Simulation summary

formula; space group; case; lab value; method; volume per atom [Å³ per atom]
CuTiZr₂; P4/mmm; -; -; DFT-r2SCAN; 18.7
Zn₂CdS₃; Cc; at 4 GPa; -; DFT-HSE06; 20.6
Hf4NiZn; Cmmm; -; -; DFT-HSE06; 19.0
InAgTe₂; I4̄2m; +1% isotropic strain within the (110) plane; unstrained InAgTe2 (I-42d): volume = 33.02 Å³/atom (diffraction); vdW-DF2; 40.7
TiHf₂Pb₃O₉; P3m1; -; -; DFT-HSE06; 13.7
LiNaCsP; R3m; -; -; DFT-PBEsol; 29.7
GaInSc₂N₄; P4mm; -; -; DFT-PBEsol; 11.1
ZnCuNiSc; F4̄3m; -; -; DFT-r2SCAN; 13.9
BeZn4Se3Te2; Imm2; -1% uniaxial strain along [010]; -; DFT-PBEsol; 23.2
HP1-SiS₂; P2₁/c; ε_[010] = +2.4%, uniaxial; unstrained SiS2 (I-42d): volume = 21.34 Å³/atom (diffraction); rVV10; 23.3
Rb₅HBr₃F; Cm; -; -; r2SCAN+SOC; 34.8
Th4N4BrF3; I4mm; -; -; DFT-r2SCAN; 17.8
ZrMoGe2Si2; C2/m; -; -; PET-OMAD-S (machine-learned potential); 15.6
GaAl₂Zr; P4/mmm; -; -; DFT-r2SCAN; 16.9
Li₂CN₂; I4/mmm; -; volume = 11.78 Å³/atom (diffraction); DFT (LDA); 11.0
InPt₅; C2/m; -; -; PET-MAD-S 1.6 (machine-learned potential); 16.0